r2SCAN meta-GGA predicts that HfCoGa (#189) has a shear modulus of 80 GPa and an E of 205 GPa.
r2SCANh gives Ba3Fe2O6 (#139) a theoretical min. direct gap of 2.96 eV, a density ρ of 6.04 g/cc and an E_hull (compound itself excluded from the hull) of -18 meV atom⁻¹.
r2SCAN+U predicts that CrNb3O6 (#1) (remark: the magnetic order is undecided) has a maximum local magnetic moment of 2.32 Bohr magnetons and a magnetisation μ_0M of 0.00 T.
r2SCAN meta-GGA gives Ba4OF6 (#111) a magnetic moment per atom of 0.00 μ_B/atom.
r2SCAN+DMFT at 600 K with a fixed double counting gives Ir3Si2 (#187) (double counting: fixed, bands: r2scan, kelvin: 600) a percentage of magnetic-ion-derived states at the poorer edge of the DMFT gap E_g, reported as 0 if E_g is zero or set by a wide band of 0.00 %.
r2SCAN meta-GGA predicts that Zr3Co8Zn (#160) has a μ_0M (r2SCAN) of 0.67 T, a magnetic anisotropy field μ₀H_K calculated self-consistently with r²SCAN of 0.51 T, an upper bound on (BH)_max from self-consistent r2SCAN of 89 kJ/m³ and a magnetic hardness parameter κ (self-consistent r2SCAN) of 0.62.
r2SCAN meta-GGA gives ZrRhAs (#216) a magnetic moment per atom of 0.00 μ_B/atom.
DFT (PBEsol) predicts that Nb2Se3 (#11) has a V/N of 19.5 Å^3/atom. As measured, it has a volume of 20.02 Å³/atom (diffraction).
r2SCAN meta-GGA gives ordered Sr0.5Ca0.5H2 (#62) a B_0 of 43 GPa.
r2SCAN meta-GGA predicts that Fe3Pd13 (#38) has a theoretical energy band gap of 0.00 eV.
HSE06 hybrid DFT gives Ca2(O2)F2 (#12) a theoretical min. direct gap of 6.32 eV.
the RPA on formation and cohesion (on r2SCAN's orbitals) predicts that Li4SrP2 (#166) has a cohesive energy E_coh from ACFDT-RPA of 2.96 eV/atom and a compound formation energy from RPA total energies of -0.97 eV/atom.
r2SCAN meta-GGA gives CaGeN2 (#122) a B_0 of 126 GPa.
r2SCAN meta-GGA predicts that Au7Tl2 (#166) has a V/N of 21.2 Å^3/atom.
the RPA on the spins' coupling (on r2SCAN+U's orbitals) predicts that FeIn(BO3)2 (#148) has an energy of antiparallel relative to parallel spins in the random phase approximation of -5 meV per magnetic atom.
r2SCAN meta-GGA gives Al4SnO8 (#12) a density ρ of 4.29 g/cc, an E_hull (compound itself excluded from the hull) of 37 meV atom⁻¹ and a cohesive energy of the solid of 6.04 eV/atom.
r2SCAN+rVV10 predicts that MgGaAlTe4 (#82) has a magnetic moment per atom of 0.00 μ_B/atom.
r2SCAN meta-GGA predicts that NiSnSb (#31) has a formation energy per atom of -0.14 eV/atom.
r2SCAN meta-GGA predicts that Lu3C2Bi (#194) has a density ρ of 10.86 g/cc, an E_hull (compound itself excluded from the hull) of 21 meV atom⁻¹, a cohesive energy of the solid of 5.70 eV/atom and a N(E_F) of 0.63 per eV per atom.
r2SCAN meta-GGA gives ZrCuAl (Imma) a maximum local magnetic moment of 0.60 Bohr magnetons, a magnetisation μ_0M of 0.25 T, an absolute spin polarisation at the Fermi level of 3 % and an energy of the lowest non-ferromagnetic order relative to the ferromagnetic state of 28 meV per magnetic atom.
G0W0 with spin-orbit coupling gives ordered Ge0.125Si0.875 (#215) a theoretical energy band gap of 1.08 eV.
r2SCAN meta-GGA predicts that Ba2Au17 (#166) has a formation energy per atom of -0.31 eV/atom.
r2SCAN+U+rVV10 predicts that Li2Cu5Si4O14 (P-1) has a shear modulus of 54 GPa and an E of 136 GPa.
r2SCAN+rVV10 predicts that K2NaAlAs2 (#72) has a shear modulus of 17 GPa and an E of 42 GPa.
the RPA on formation and cohesion (on r2SCAN's orbitals) predicts that MgSiAsP (#24) has a cohesive energy E_coh from ACFDT-RPA of 3.47 eV/atom and a compound formation energy from RPA total energies of -0.47 eV/atom.
r2SCAN meta-GGA gives Ba3In2O5Cl2 (I4/mmm) a formation energy per atom of -2.52 eV/atom.
r2SCAN meta-GGA predicts that FeCo4 (#87) (remark: the crystal is unstable) has an energy released in the reaction with solid sulfur of 1.18 eV per S atom.
r2SCAN meta-GGA predicts that Li2SrSiTe4 (#121) has a formation energy per atom of -1.01 eV/atom.
r2SCAN meta-GGA gives CuAl2-type iron distannide a formation energy per atom of 0.12 eV/atom.
r2SCAN meta-GGA predicts that strontium yttrium tantalate (#87) has a V/N of 14.1 Å^3/atom. When Sr2YTaO6 (P21/c) is measured, the volume is 14.04 Å³/atom (293 K, diffraction).
r2SCAN meta-GGA gives Sc3MgCo2 (#123) a V/N of 18.4 Å^3/atom.
a fit to the RPA's screening (on r2SCAN's bands) predicts that LiSiON (#29) has an inverse screening length μ of 1.40 Å⁻¹.